Al2PAs (space group R3m), under -1% of biaxial strain in the (0001) plane ({111} on the underlying cubic axes) / GGA-PBE / calculated widest DOS gap near the Fermi level EF: 1.354 eV / calculated HOMO-LUMO gap: 1.354 eV
β-bismuth(I) iodide (space group #12), S incorporated on the I sublattice (S_I) (site 2 of 2), site fraction 1/12 / HSE / calculated widest DOS gap near the Fermi level EF: 0.612 eV / calculated HOMO-LUMO gap: 0.000 eV / largest on-site spin moment: 0.131 μB [experiment: BiI (C2/m): band gap 0.14 eV (ARPES on cleaved)]
ordered In0.4Ga0.4Al0.2As (space group #8), neutral As vacancy defect (v_As) (next to 3 Ga and 1 In), supercell size: 30 atoms / r²SCAN / calculated widest DOS gap near the Fermi level EF: 0.425 eV / calculated HOMO-LUMO gap: 0.000 eV
Mo1 Nb2 S10 W2, Se incorporated on the S sublattice (Se_S) (site 4 of 5) in a sheet, site fraction 1/20 / HSE / calculated widest DOS gap near the Fermi level EF: 1.302 eV / calculated HOMO-LUMO gap: 0.000 eV
ordered Mg0.6Zn0.4O (space group #139), Bi incorporated on the Mg sublattice (Bi_Mg) (site 1 of 2), site fraction 1/15 / PBE+D4 / calculated widest DOS gap near the Fermi level EF: 1.739 eV / calculated HOMO-LUMO gap: 0.000 eV
SrPbTi2O6 (space group P4mm) / HSE / calculated widest DOS gap near the Fermi level EF: 2.681 eV / calculated HOMO-LUMO gap: 2.681 eV [experiment: Pb0.5Sr0.5TiO3 (alloy): optical gap 3.55 eV (film)]
CuPt-ordered In0.5Al0.5P / HSE06@PBE / calculated widest DOS gap near the Fermi level EF: 2.054 eV / calculated HOMO-LUMO gap: 2.054 eV [experiment: In0.5Al0.5P (zincblende random alloy, F-43m): smallest direct gap 2.6 eV (film, low-temperature optical absorption)]
chalcopyrite zinc germanium diphosphide (space group #122), neutral P antisite on the Ge site (P_Ge), supercell size: 32 atoms / GGA-PBE / calculated widest DOS gap near the Fermi level EF: 0.695 eV / calculated HOMO-LUMO gap: 0.000 eV [experiment: undoped ZnGeP2 (chalcopyrite, I-42d): band gap 2.2 eV (298 K)]